Calculated properties

Compound	Space group	Case	Theory	Remark	Result	observed
RbAsTe₂	P4/mbm, tetragonal	-	LDA	doubtful: it includes the strain energy of another functional's geometry	formation energy -0.23 eV per atom	-
Fe6CoNi5	P4/mmm	-	MEAM (force field)	-	lowest optical phonon at the zone centre (negative if imaginary) 84.76 cm⁻¹	-
NaBrF	I4/mmm, tetragonal	-	B3LYP	-	calculated smallest direct gap 2.781 eV	-
YLaAl₂O₆	P-3m1, trigonal	-	PBE	-	density 4.876 g/cm³; mean distance to the nearest neighbour 1.959 Å; lattice constant a 3.608 Å; lattice constant c 11.41 Å; mean distance from the La site to its 6 nearest neighbours 2.378 Å	-
TaWO₅	Amm2, orthorhombic	-	vdW-DF	-	density of states within about 0.2 eV of the Fermi level 0.463 states/eV per atom	-
germanium telluride	F-43m, cubic	-	PBEsol	-	energy relative to the R3m structure 355.4 meV/atom	-
MgZnO₂	R-3m, rhombohedral	-0.75% equibiaxial strain in (0001)	PBE	-	strain normal to the (0001) plane 0.425 %	-
KBBF (KBe₂BO₃F₂)	-	-0.75% equibiaxial strain in (0001)	PBE0@PBE	-	calculated smallest direct gap 8.522 eV	unstrained KBe2BO3F2 (R32): optical gap = 9.7 eV (7 K, lowest)
WMoS₄	-	isolated sheet, uniaxial ΔL/L0 = +1.5% along the in-plane direction orthogonal to a shortest lattice vector	PBE	-	transverse strain in the plane -0.338 %	-
zinc blende gallium antimonide	F-43m, cubic	-	LDA	-	volume 28.1 Å³ per atom	-
HfTaSe₄	P2/m, monoclinic	+1.2% equibiaxial strain in (100)	PBE+D3(BJ)	-	calculated band gap 0.00 eV	-
Cu₂In₂SnSb	P-4m2, tetragonal	+4.5% equibiaxial strain in (001)	RPBE	-	density of states within about 0.2 eV of the Fermi level 0.369 states/eV per atom	-
Li₆SiWO₈	Pm, monoclinic	-	PET-OMAD-S (machine-learned potential)	-	volume 10.5 Å³ per atom	-
HfTi₃O₈	P3m1, trigonal	-	PBE	doubtful	lattice constant c 9.888 Å; mean distance from the Hf site to its 4 nearest neighbours 1.940 Å	-
WMoN₂	Pmm2, orthorhombic	-	MACE-MPA-0 (machine-learned potential)	-	formation energy -0.33 eV per atom	-
CaZrCo10	P6/mmm	-	PET-OMat-S (machine-learned potential)	-	volume 13.4 Å³ per atom	-
Cu₂ScAlO₄	P-6m2, hexagonal	+1.5% equibiaxial strain in (11-20)	rigid-ion Morse (force field)	-	energy relative to the unstrained cell 6.315 meV/atom; mean in-plane stress, positive in tension 6.242 GPa	-
cesium hexabromostannate	Fm-3m, cubic	-	LDA	-	volume 32.4 Å³ per atom	-
CsMn₂P₂	I4/mmm, tetragonal	-	r2SCAN	doubtful: the run may have ended in a false, metastable or unconverged electronic or spin state	density of states within about 0.2 eV of the Fermi level 0.576 states/eV per atom; spin polarisation near the Fermi level -21.75 %; largest spin moment on one atom 2.183 μB	ordered moment = 2.94 μB (for Mn, 3.5 K, neutron powder diffraction)
Ga₅YN₆	P3m1, trigonal	-	PBE	-	lowest optical phonon at the zone centre (negative if imaginary) 33.18 cm⁻¹; mean electronic relative permittivity 6.598; long-wavelength refractive index (mean over directions) 2.569	-
WTaGeSi₃	P4mm, tetragonal	[100], [001] shear strain component = +2.25%	PBE	doubtful: it includes the strain energy of another functional's geometry	energy relative to the unstrained cell 4.645 meV/atom	-
BiSbSe₃	-	isolated sheet	PBE	without LO-TO splitting	highest zone-center phonon 190 cm⁻¹	-
Pt₃Zn₃GaSn	Amm2, orthorhombic	-	PBE	-	formation energy -0.33 eV per atom	-
TiRuO₄	Cmmm, orthorhombic	[001], [010] shear strain component = +3.6%	CHGNet 0.3.0 (machine-learned potential)	-	energy relative to the unstrained cell 1.497 meV/atom; shear stress 1.760 GPa	-
TiTeO₄	Cmmm, orthorhombic	-	SevenNet-l3i5 (machine-learned potential)	-	volume 12.4 Å³ per atom	-
BaCaTi₂O₆	P4/mmm, tetragonal	under uniaxial strain of +1% in the [001] direction	PW91	-	electron effective mass 0.55 electron masses	-
Pb₂SnSeTe₂	Cm, monoclinic	-2.25% equibiaxial strain in (100), other strain components zero	r2SCAN	-	energy relative to the unstrained cell 8.078 meV/atom; mean in-plane stress, positive in tension -1.835 GPa	-
Fe4Co3Ni	P4/mmm	+3.38% shear strain between [100] and [001]	PBEsol	-	magnetic moment 2.13 μB per atom	-
Al₁₂P₆As₃BiSb₂	P1, triclinic	-	PBE	-	volume 23.9 Å³ per atom	-
Hf2ZrWN4	P2/m	-	PBEsol	-	volume 11.1 Å³ per atom	-
Hf₂ZrMoN₄	P3m1, trigonal	+2% equibiaxial strain in (0001)	PBEsol	-	strain normal to the (0001) plane -1.468 %	-
W₃NbSi₈	P2/m, monoclinic	-	r2SCAN	-	density 8.786 g/cm³; mean distance to the nearest neighbour 2.620 Å; lattice constant a 4.558 Å; lattice constant b 4.560 Å; lattice constant c 7.902 Å; β of the conventional cell 90.06 °	-